Computed values

Crystal; Space group; System; measured; Theory; Remark; Result
NbInS4; P-6m2, hexagonal; +2.4% (0001) biaxial strain; -; PBE+D3(BJ); -; average volume per atom 20.1 Å³/atom
PtPdSi; P-62m, hexagonal; -; -; DFT (LDA); -; average volume per atom 13.9 Å³/atom
cubic TiSrO3; Pm-3m, cubic; under 4.5 GPa; TiSrO3 (Pm-3m) at ambient pressure: band gap 3.2 eV (298 K); PW91; -; theoretical VBM–CBM gap 1.87 eV
MoW2Si6; C222, orthorhombic; -2.4% (010) biaxial strain; -; PET-OMat-S (machine-learned potential); -; "E_strain 23.51 meV per atom; mean biaxial stress (tension positive) -11.93 GPa"
Cu2O; Pn-3m; -1.2% biaxial strain in the (111) plane; unstrained Cu2O (cuprite, Pn-3m): highest zone-centre phonon 605 cm⁻¹ (single crystal, infrared reflectance with Kramers-Kronig transformation); rigid-ion Morse (force field); without LO-TO splitting; maximum zone-center phonon frequency (no LO-TO splitting) 724 1/cm
VSn2S6; P-3m1; at 2 GPa; -; DFT (LDA); doubtful: the average over energy may be far from the value at the Fermi level itself, and can even change the other way; DOS near EF (about ±0.2 eV) 0.289 states/eV per atom
Ga3P2As; I-4m2; -; -; DFT (LDA); -; heat of formation -0.39 eV per atom
Zr3Ge3N8; R3, rhombohedral; -; -; DFT-PBE; -; "lattice constant a 10.06 Å; c 6.595 Å; density 5.203 g/cm³; mean nearest-neighbor separation 1.913 Å"
AlFeSc2O6; Fm-3m, cubic; -; -; DFT-PBE; -; "density 4.562 g/cm³; mean nearest-neighbor separation 1.976 Å; lattice constant a 7.314 Å; ⟨d⟩ from the Sc site to its 12 NNs 2.586 Å"
NbNH; Pmn2_1, orthorhombic; in the NbNF lattice; -; DFT (LDA); -; DOS near EF (about ±0.2 eV) 0.287 states/eV per atom
AlInMgO4; R3m, rhombohedral; uniaxial [1-100] strain of -1%; -; DFT-PBEsol; -; theoretical VBM–CBM gap 2.58 eV
ordered In0.75Ga0.25N; P3m1, trigonal; -; -; SevenNet-l3i5+D3(BJ) (machine-learned potential); -; average volume per atom 14.7 Å³/atom
TiO2; P3_221, trigonal; -; TiO2 (TiO2(B)): band gap 3.0 eV (n-type); SCAN; -; theoretical VBM–CBM gap 3.87 eV
C40 TaSi2; -; -; -; DFT-PBEsol; without LO-TO splitting; maximum zone-center phonon frequency (no LO-TO splitting) 410 1/cm
MnCu6O4; P4_2/nmc, tetragonal; -; -; DFT-r2SCAN; -; total magnetic moment per atom 0.46 μB/atom
ordered W0.75Mo0.25O3; Pmm2, orthorhombic; uniaxial [010] strain of +3%; -; DFT-HSE06; -; theoretical VBM–CBM gap 1.40 eV
AlB4N4P; Cm; -; -; HSE06@PBE; -; theoretical smallest valence-to-conduction band gap at the same k-point 2.253 eV
In2GaAlO6; P-6m2; -1% biaxial strain in the (0001) plane; -; DFT-HSE06; -; theoretical VBM–CBM gap 3.32 eV
B2 FeCo; Pm-3m, cubic; under 7.5 GPa; FeCo (Pm-3m) at ambient pressure: volume 11.66 Å³/atom (diffraction); PET-OMat-S (machine-learned potential); -; average volume per atom 10.7 Å³/atom
LaNdBr4; -; two-dimensional (2D) nanosheet, in-plane εxx = εyy = +1.5%; -; RPBE; -; theoretical VBM–CBM gap 0.00 eV
IrPtSi2; Pmn2_1, orthorhombic; +2% (001) biaxial strain; -; PET-OMat-S (machine-learned potential); -; "E_strain 12.87 meV per atom; mean biaxial stress (tension positive) 6.757 GPa"
SnHfS4; -; two-dimensional (2D) nanosheet; -; RPBE; -; ionization energy 6.70 eV
ZrHfBaCaO6; Pm, monoclinic; ε = +3% along [100], all other strain components zero; -; SevenNet-0+D3(BJ) (machine-learned potential); -; "E_strain 7.688 meV per atom; uniaxial tensile stress (negative in compression) 5.460 GPa"
Y4Cr3B6; R-3m; -; -; DFT-PBE; -; theoretical k-mesh bandgap (can be wider than the actual bandgap, values under 0.1 eV given as 0) 0.00 eV
W3NbS8; P6_3/mmc, hexagonal; -; -; r2SCAN+SOC; -; DOS near EF (about ±0.4 eV) 0.229 states/eV per atom
VHfO4; Pc, monoclinic; -; -; SevenNet-0 (machine-learned potential); without LO-TO splitting; maximum zone-center phonon frequency (no LO-TO splitting) 725 1/cm
Sc4LiPb; P-6m2; -; -; SevenNet-0 (machine-learned potential); -; min. optical phonon freq. at Γ (imag. as negative) -54.97 1/cm
TaW2; Fmmm, orthorhombic; -; -; DFT-PBE; -; "density 18.15 g/cm³; mean nearest-neighbor separation 2.752 Å; lattice constant a 3.213 Å; b-axis lattice constant 4.588 Å; c 13.62 Å; ⟨d⟩ from the Ta site to its 8 NNs 2.804 Å"
TiNbGeSi3; C2, monoclinic; -; -; PET-MAD-S 1.6 (machine-learned potential); -; bulk modulus 142 GPa
Mg3CaH8; Immm, orthorhombic; -; -; r2SCAN0; -; theoretical VBM–CBM gap 4.88 eV
Zn2CaPAs; P3m1, trigonal; -; -; DFT-PBEsol; -; theoretical smallest valence-to-conduction band gap at the same k-point 0.657 eV
GeSb2Te4; -; two-dimensional (2D) nanosheet; -; HSE06@PBE; -; theoretical smallest valence-to-conduction band gap at the same k-point 0.899 eV